[HSE] SnGeSiO6 (P312): calculated maximum bandgap in the neighbourhood of the Fermi energy = 4.173 eV, calculated energy of the lowest unoccupied state relative to the highest occupied state = 4.173 eV
[AM05] KLi6BiO6 (R-3m), bismuth-site tin, 1 in 4 (remark: doubtful: it includes the strain energy of another functional's geometry): substitutional energy = -0.63 eV
[OFR2] TiCu8 (I4/mmm), (110) facet, 10.9 Å film (remark: doubtful: it includes the strain energy of another functional's geometry): surface energy = 1.56 J/m^2
[r2SCAN+D3(BJ)] Ta2MoWS3Se5 (Cm): ΔE_f = -0.92 eV atom⁻¹
[MACE-MPA-0 (machine-learned potential)] NiWO4 (P2/c) (remark: not the ground state): cell volume per atom = 11.3 A^3/atom; vs measured: volume = 10.65 Å³/atom (diffraction)
[r²SCAN] CaYS2 (R-3m), calcium-site tantalum, 1 in 7: substitutional energy = 4.62 eV
[PET-OMAD-S (machine-learned potential)] InAu5Sb2 (P21/m): lowest zone-center optical phonon frequency (negative if imaginary) = 16.92 cm-1
[TASK] ordered GaP0.25As0.75 (Cm), neutral arsenic-on-phosphorus antisite (site 1 of 2), 32-atom cell: calculated maximum bandgap in the neighbourhood of the Fermi energy = 1.916 eV, calculated energy of the lowest unoccupied state relative to the highest occupied state = 1.916 eV; vs measured: GaP0.25As0.75 (alloy, F-43m): band gap = 1.72 eV (film, photoluminescence)
[r²SCAN] Sc2PbHfO6 (R3), scandium-site cadmium (site 2 of 2), 1 in 8: lattice parameter along the a axis = 5.579 Å, unit-cell parameter c = 14.64 Å, average distance from the dopant site to its 6 nearest neighbors = 2.309 Å, per-atom volume change ΔV/V_0 = 1.055 %
[r²SCAN] half-Heusler TaCoSn (F-43m), tin-site lead, 1 in 8: lattice parameter along the a axis = 5.933 Å, average distance from the dopant site to its 4 nearest neighbors = 2.599 Å, per-atom volume change ΔV/V_0 = 0.565 %
[r²SCAN] Lu2Ni2In (P4/mbm): density of electronic states g(E) within roughly 0.4 eV on either side of the Fermi level = 0.646 states/eV per atom
[GGA-PBEsol] Ca2Rh2Sb (C2/c): lowest zone-center optical phonon frequency (negative if imaginary) = 83.88 cm-1
[optB86b-vdW] CoPt3Ni2 (C2/m) (remark: doubtful: it includes the strain energy of another functional's geometry): ΔE_f = -0.06 eV atom⁻¹
[r²SCAN] Ru2PtAl3 (Cmmm), Ni substituting for Al (14-fold site), 1 in 12: density of electronic states g(E) within roughly 0.4 eV on either side of the Fermi level = 0.383 states/eV per atom
[r2SCAN+D3(BJ)] HfZrSn2Se8 (P3m1), selenium-site antimony (site 7 of 8), 1 in 32 (remark: doubtful: the moment doesn't fit the electron count, so bands are partly filled on this k-mesh): calculated energy of the lowest unoccupied state relative to the highest occupied state = 0.000 eV
[PET-OMat-S (machine-learned potential)] Mg4PdZn2 (R-3m), (0001) surface, 7.2 Å film: surface energy = 0.70 J/m^2
[r²SCAN] Fe3CoPtNi3 (Fmmm), neutral iron-on-nickel antisite (site 3 of 3), 32-atom cell, from the pure elements: E_f = 0.34 eV
[r²SCAN] ZrCd3 (Pm-3m), (111) facet, 10.0 Å film: surface energy = 1.10 J/m^2
[DFT-LDA] V3SnSe8 (P-3m1) (remark: doubtful: it includes the strain energy of another functional's geometry): energy of mixing ΔE_mix (reference states: SnSe2 and VSe2, both in space group P-3m1) = 102.2 meV per atom
[HSE] InGaS2Se (Cm), (010) facet, 7.6 Å film: calculated energy gap = 2.97 eV
[r2SCAN+D3(BJ)] RbVOBr4 (C2), neutral oxygen vacancy, 28-atom cell (remark: doubtful: differences from other cells or methods may come from unequal k-meshes, smearings or other settings): maximum spin magnetic moment on a single atom = 0.914 μ_B
[HISS] GeAsSe (C2/m), nanosheet, 3 layers: calculated energy gap = 1.47 eV
[TM] HfMoSn3Se10 (Cm), nanosheet, 1 layer (remark: doubtful: it includes the strain energy of another functional's geometry): ΔE_f = -0.55 eV atom⁻¹
[N12] BaCa2Mg (C2/m): density of electronic states g(E) within roughly 0.4 eV on either side of the Fermi level = 1.164 states/eV per atom